First-principles data

| formula | space group | system | functional | remark | result | experiment |
|---|---|---|---|---|---|---|
| M-yttrium niobate | - | - | HSE06 | - | minimum first-shell coordination distance d$_{min}$ of O 1.842 Å; longest O–neighbour distance in the first coordination sphere 1.912 Å | - |
| Mg$_{2}$Hg$_{3}$S$_{4}$Se | I$\bar{4}$m2, #119 | - | PBEsol | - | Θ$_{D}$ (elastic) 192.9 K | - |
| AuAg2Sn2 | Pmma | on the lattice of AuCo2Sn2 | r2SCAN | - | mean density of states in a window of roughly ±0.2 eV centred on E$_{F}$ 0.310 states/eV per atom | - |
| TlUF$_{6}$ | R$\bar{3}$, #148 | - | HSE06 | doubtful: it includes the strain energy of another functional's geometry | formation energy -3.42 eV atom⁻¹ | - |
| La$_{2}$Pt | Pnma, #62 | - | PET-MAD-S 1.6 (machine-learned potential) | - | bulk modulus B$_{0}$ 53 GPa | - |
| CdGe$_{2}$O$_{2}$Cl$_{2}$ | C2/m, #12 | - | HSE06 | - | computed direct band gap 3.325 eV | - |
| TiW3S7Se | P3m1 | - | LDA | doubtful: it includes the strain energy of another functional's geometry | formation energy -1.10 eV atom⁻¹ | - |
| IrRh$_{6}$In | P4/mmm, #123 | under uniaxial strain of +3% in the [001] direction, other dimensions fixed | PBEsol+DMFT | - | long-time d-shell moment in the paramagnet (maximum over sites) 0.129 μ_B; maximum short-time (τ = 0) d-shell moment 1.320 μ_B; ratio of the quasiparticle effective mass to the band mass 1.183 | - |
| CaTiSiGeO$_{7}$ | P1, #1 | - | MACE-MPA-0+D3(BJ) (machine-learned potential) | - | bulk modulus B$_{0}$ 140 GPa | - |
| Sr$_{2}$CaO$_{2}$I$_{2}$ | C2/m, #12 | - | r2SCAN | - | Hill shear modulus 14.61 GPa; E$_{VRH}$ 37.93 GPa; polycrystalline Poisson's ratio ν (Hill average) 0.298; aggregate compressional wave velocity V$_{P}$ 3.401 km/s; aggregate shear-wave velocity V$_{S}$ 1.825 km/s | - |
| B2 RhAl | Pm-3m | - | mBEEF | - | mean atomic volume 13.0 Å^3/atom | - |
| SrMoCO$_{2}$ | P4/mmm, #123 | - | optB88-vdW | - | computed energy gap 0.00 eV | - |
| LaRuGeSi | P2$_{1}$/m, #11 | - | MACE-MPA-0 (machine-learned potential) | - | mean atomic volume 19.8 Å^3/atom | - |
| RbCN | Pmmn, #59 | - | PBEsol | - | bulk modulus B$_{0}$ 15 GPa | - |
| Ce$_{3}$FeSn | Pm$\bar{3}$m, #221 | - | PET-OMat-S (machine-learned potential) | without LO-TO splitting | highest optical phonon frequency at Γ 135 cm^-1 | - |
| Ti$_{5}$Fe$_{4}$Au | P4/mmm, #123 | - | HSE06 | - | mean atomic volume 13.5 Å^3/atom | - |
| V$_{2}$GaC | P6$_{3}$/mmc, #194 | biaxial ε$_{∥}$ = -2.4%, (10$\bar{1}$0) plane | MACE-MPA-0 (machine-learned potential) | - | mean atomic volume 11.6 Å^3/atom | - |
| Sn3Ge4S3Se4 | R3m | - | PET-OMat-S (machine-learned potential) | - | formation energy -0.30 eV atom⁻¹ | - |
| Ca$_{2}$FeN$_{2}$ | C2/m, #12 | - | PBEsol | not the ground state | cell parameter a 10.68 Å; unit-cell parameter b 4.908 Å; lattice constant c 6.566 Å; ρ 3.695 g cm⁻³; average nearest-neighbor distance ⟨d$_{NN}$⟩ 2.028 Å; angle between the a and c axes of the conventional cell 121.1 ° | - |
| Au$_{2}$SnSb$_{2}$ | R$\bar{3}$m, #166 | biaxial ε$_{∥}$ = +1.5%, (0001) plane | MACE-MPA-0 (machine-learned potential) | - | strain energy per atom 1.345 meV/atom; mean in-plane stress σ$_{∥}$ (positive = tensile) 0.585 GPa | - |
| CsKInBi | R3m, #160 | at 1 gigapascals | PBEsol | - | CBM effective mass 0.42 m_e | - |
| ZrTiTa$_{2}$Hf$_{4}$Ge$_{4}$ | Pmm2, #25 | - | MACE-MPA-0 (machine-learned potential) | - | mean atomic volume 18.5 Å^3/atom | - |
| Zr$_{2}$CrWTa$_{4}$C$_{8}$ | P$\bar{1}$, #2 | - | vdW-DF-cx | - | mean density of states in a window of roughly ±0.4 eV centred on E$_{F}$ 0.353 states/eV per atom; electron spin polarization in an energy window around E$_{F}$ 0.39 %; maximum local spin moment 2.000 μ_B | - |
| Ti$_{2}$PtSe$_{6}$ | C2/m, #12 | at 3 gigapascals | r2SCAN-L | - | mean density of states in a window of roughly ±0.2 eV centred on E$_{F}$ 0.136 states/eV per atom | - |
| ScAuGa | P$\bar{6}$2m, #189 | - | optPBE-vdW | - | formation energy -0.73 eV atom⁻¹ | - |
| zinc blende mercuric selenide | - | - | WC | - | mean atomic volume 29.1 Å^3/atom | volume 27.98 Å³/atom (diffraction) |
| TaGe2 | Fddd | - | r2SCAN | - | mean density of states in a window of roughly ±0.4 eV centred on E$_{F}$ 0.406 states/eV per atom | - |
| Fe12Si5 | R32 | - | PBEsol | - | formation energy -0.32 eV atom⁻¹ | - |
| MgSnPBi | I2$_{1}$2$_{1}$2$_{1}$, #24 | - | TPSS | - | mean atomic volume 30.8 Å^3/atom | - |
| PuGa$_{2}$ | P6/mmm, #191 | - | LDA | - | mean density of states in a window of roughly ±0.2 eV centred on E$_{F}$ 2.377 states/eV per atom; Fermi-surface average of v$_{F}$ 1.283 10⁵ m/s; electron spin polarization in an energy window around E$_{F}$ 72.49 %; maximum local spin moment 5.097 μ_B | - |
| TaCr$_{4}$Al$_{3}$ | P4/mmm, #123 | - | PET-OMat-S (machine-learned potential) | - | formation energy -0.02 eV atom⁻¹ | - |
| C$_{3}$H$_{8}$ClNO$_{4}$ | P2$_{1}$/c, #14 | at 1 gigapascals | SevenNet-l3i5+D3(BJ) (machine-learned potential) | - | mean atomic volume 8.5 Å^3/atom | C3H8ClNO4 (P21/c) at ambient pressure: volume 9.71 Å³/atom (293 K, diffraction) |